Calculated properties

Cu3Au-type HfRh₃, biaxially strained by -3.6% in the (001) plane; r2SCAN; volume: 14.5 Å³ per atom; vs experimental value: unstrained HfRh3 (Pm-3m): volume = 14.96 Å³/atom (diffraction)
RuPdGe in P4/nmm, ε_biax = +3% in the (001) plane, all other strains zero; PET-OMat-S (machine-learned potential); energy relative to the unstrained cell: 25.03 meV/atom; mean in-plane stress, positive in tension: 7.888 GPa